DFT results

Calculations on Cu2GeTe3 (Cm) with DFT-HSE06 yield a volume of 27.1 Å³ per atom.

Calculations on anti-ThCr2Si2-type Gd2BiO2 (+0.5% strain applied along the [001] axis) with DFT-r2SCAN yield a volume of 20.9 Å³ per atom.

Calculations on orthorhombic TaMoSi (Fmmm, no. 69) with r2SCAN+SOC yield a volume of 15.2 Å³ per atom.

With DFT-HSE06, we obtain for trigonal Ga2AlAs3 (P3m1, no. 156) a volume of 22.9 Å³ per atom.

Calculations on rhombohedral GaAlSb2S6 (R3m, no. 160) with PET-OMAD-S+D3(BJ) (machine-learned potential) yield a volume of 19.6 Å³ per atom.

With SevenNet-l3i5+D3(BJ) (machine-learned potential), we obtain for trigonal Mg2CdHgTe4 (P3m1, no. 156) (+2% (0001) biaxial strain) a volume of 34.8 Å³ per atom.

With EAM (force field), we obtain for ZrTa (P4/nmm) a volume of 20.2 Å³ per atom.

With DFT-PBEsol, we obtain for tetragonal CuHg2GaTe4 (I-42m, no. 121) a volume of 30.4 Å³ per atom.

With PET-OMAD-S+D3(BJ) (machine-learned potential), we obtain for trigonal Bi4Sb2S3 (P-3m1, no. 164) a volume of 26.2 Å³ per atom.

With r2SCAN+D3(BJ)-ATM, we obtain for rhombohedral BaTiO3 (R3m) a volume of 12.9 Å³ per atom. In experiments on BaTiO3 (R3m), the volume is 12.84 Å³/atom (diffraction).

Calculations on rhombohedral CdGe2As2 (R-3m, no. 166) with DFT (LDA) yield a volume of 20.1 Å³ per atom.

Calculations on tetragonal In4PAs2Sb (P-4m2, no. 115) with MS1 yield a volume of 29.6 Å³ per atom.

Calculations on chalcopyrite silver aluminum selenide with DFT-PBEsol yield a volume of 24.0 Å³ per atom. Experimentally, it has a volume of 23.83 Å³/atom (diffraction).

Calculations on orthorhombic HfPd2Au (Fmmm, no. 69) with DFT-r2SCAN yield a volume of 16.5 Å³ per atom.

Calculations on trigonal GaAl3N2As2 (P3m1, no. 156) with DFT-r2SCAN yield a volume of 16.2 Å³ per atom.

With DFT-HSE06, we obtain for CaScCu2Pb2 (P-3m1) (+1.5% biaxial strain in the (0001) plane) a volume of 22.9 Å³ per atom.